First-principles data

formula  space group  case  method  remark  volume [Å³/atom]  measured
tungsten titanium oxide WTiO₄  Cmmm  external pressure of 6 GPa  optB88-vdW  -  10.7  -
LaAuCdCu  F-43m  at 8 GPa  SevenNet-l3i5 (machine-learned potential)  -  20.3  -
hafnium titanium niobium nitride HfTi₃Nb₂N₆  P3m1  -  r²SCAN  -  10.3  -
AlB₇N₈  Imm2  external pressure of 2 GPa  PBE+D3(BJ)  -  9.0  -
AsCaIMg  Pmm2  -  r²SCAN  -  36.4  -
CSi3  P3m1  -1% biaxial strain in the (0001) plane  Tersoff (force field)  -  14.2  -
Ca4MoCr3O12  P1  -  PBE+U  -  11.5  -
rutile HfO₂  P4₂/mnm  uniaxial strain ∥ [100]: +3.6%  GGA-PBE  -  12.6  unstrained HfO2 (P21/c): volume 11.53 Å³/atom (diffraction)
Ru2Ir  C2/c  -  PET-OMat-S (machine-learned potential)  -  14.0  -
platinum manganese antimonide PtMnSb  I4̄m2  -  GGA-PBE  not the ground state  20.3  PtMnSb (F-43m): volume 19.86 Å³/atom (diffraction)
infinite-layer FeO₂Sr  -  non-spin-polarized  GGA-PBE  -  13.1  FeO2Sr (P4/mmm): volume 13.84 Å³/atom (diffraction)
Br₄GePb  C2/m  -  PET-OMat-S (machine-learned potential)  -  31.4  -
Th2MnN3  C2/m  -  LDA  -  13.6  -
zinc blende GaN  F4̄3m  (110) plane strained biaxially by -2.4%  Tersoff (force field)  -  11.0  unstrained GaN (P63mc): volume 11.52 Å³/atom (diffraction)
strontium hafnium titanium oxide Sr₃HfTi₂O₉  Cmmm  (001) plane strained biaxially by -2%  GGA-PBEsol  -  12.1  -
lithium zinc vanadium fluoride LiZnVF₆  P4₂nm  -  PBE+U  -  11.7  -
zinc selenide ZnSe  P4/nmm  -  PBE+D3(BJ)  -  21.5  ZnSe (F-43m): volume 22.55 Å³/atom (diffraction)
cadmium tin arsenide CdSnAs₂  R3̄m  -  PBE+D2  -  21.9  -
CaGeSe₃Zn  P6̄  -  GGA-PBE  -  25.3  -
MgO  Fm-3m  -  GGA-PBEsol  -  9.4  volume 9.34 Å³/atom (diffraction)
2H-CuInO₂  P6₃/mmc  -  LDA  -  13.2  CuInO2 (R-3m): volume 13.60 Å³/atom (diffraction)
AsIn₃P₂  C222  uniaxial strain ∥ [010]: +1.5%  PET-MAD-S 1.6 (machine-learned potential)  -  26.7  -
AlAsInSb  P3m1  -  GGA-PBE  -  29.8  -
O₇Si₂Y₂  P2₁/m  uniaxial strain ∥ [100]: +2%  PET-OMat-S (machine-learned potential)  -  13.3  unstrained O7Si2Y2 (P21/m): volume 12.79 Å³/atom (diffraction)
Sc3AlN4  P21/m  -3.6% biaxial strain in the (001) plane  r²SCAN  -  10.1  -
barium calcium tantalum oxide BaCaTa₂O₆  P4/mmm  external pressure of 10 GPa  r²SCAN  -  12.7  -
pyrolusite (MnO₂)  -  uniaxial strain ∥ [110]: +2.25%  GGA-PBEsol  -  9.2  unstrained MnO2 (P42/mnm): volume 9.24 Å³/atom (diffraction)
ThNi2H2  P6/mmm  -  SevenNet-0 (machine-learned potential)  -  11.4  volume 10.25 Å³/atom (diffraction)
ytterbium silicide YbSi  Cmcm  -  r2SCAN+D3(BJ)  -  22.4  -
rock-salt NbC  Fm-3m  -  revPBE  -  11.3  volume 11.16 Å³/atom (diffraction)
indium gallium aluminum nitride In₂Ga₂AlN₅  R3m  -  PET-OMat-S (machine-learned potential)  -  10.8  -
thallium indium bromide Tl₂InBr₃  Cmmm  -  WC  -  29.9  -